How well do first-principles methods describe full-Heusler Ni2ZrSn?

Lattice constant a: calculated: DFT-HSE06 6.254 Å; DFT (LDA) 6.17 Å; DFT-PBE 6.315 Å; HSEsol 6.198 Å; revPBE 6.351 Å; B3LYP 6.337 Å; vdW-DF-cx 6.241 Å; DFT-PBEsol 6.228 Å; r2SCAN0 6.227 Å; PBE0 6.253 Å; r2SCAN+rVV10 6.243 Å; DFT-r2SCAN 6.264 Å; PBE+D3 6.242 Å; LAK 6.359 Å | experiment: 6.266 Å (diffraction); 6.27 Å (MnCu2Al type (Heusler), X-ray powder diffraction); 6.276 Å (diffraction)
Density: calculated: DFT-PBE 8.63 g/cm³; DFT-r2SCAN 8.85 g/cm³; r2SCAN+rVV10 8.94 g/cm³; DFT-PBEsol 8.995 g/cm³ | experiment: 8.82 g/cm³ (MnCu2Al type (Heusler), X-ray density, X-ray powder diffraction)
Band gap: calculated: DFT-PBE 0.00 eV; LAK 0.00 eV; DFT-r2SCAN 0.00 eV; HISS 0.00 eV; PBEsol+DMFT 0.00 eV; BEEF-vdW 0.00 eV; r2SCAN+rVV10 0.00 eV; DFT-HSE06 0.00 eV; optB86b-vdW 0.00 eV; SCAN 0.00 eV; WC 0.00 eV; DFT (LDA) 0.00 eV; DFT-PBEsol 0.00 eV | experiment: 0 eV (Heusler, a metal, no gap)
Volume: calculated: OFR2 15.25 Å³/atom; DFT-PBEsol 15.1 Å³/atom; revPBE 16.01 Å³/atom; optB88-vdW 15.68 Å³/atom; rev-vdW-DF2 15.46 Å³/atom; DFT-PBE 15.74 Å³/atom; PBE0 15.28 Å³/atom; DFT-HSE06 15.29 Å³/atom; r2SCAN+D3 15.13 Å³/atom; SCAN 15.15 Å³/atom; DFT-r2SCAN 15.36 Å³/atom; DFT (LDA) 14.68 Å³/atom; PET-OMat-S (machine-learned potential) 15.63 Å³/atom; HSE06+D3 14.6 Å³/atom | experiment: 15.45 Å³/atom (diffraction); 15.38 Å³/atom (diffraction)
Debye temperature: calculated: DFT-HSE06 354 K; RPBE 298 K; optB88-vdW 300 K; PBE0 344 K; DFT-r2SCAN 329 K; LAK 318 K; r2SCANh 350 K; vdW-DF2 267 K; DFT (LDA) 328 K; optB86b-vdW 314 K; DFT-PBE 306 K; rev-vdW-DF2 311 K; vdW-DF-cx 321 K; DFT-PBEsol 328.7 K | experiment: 318 K (calorimetric, low-temperature specific heat)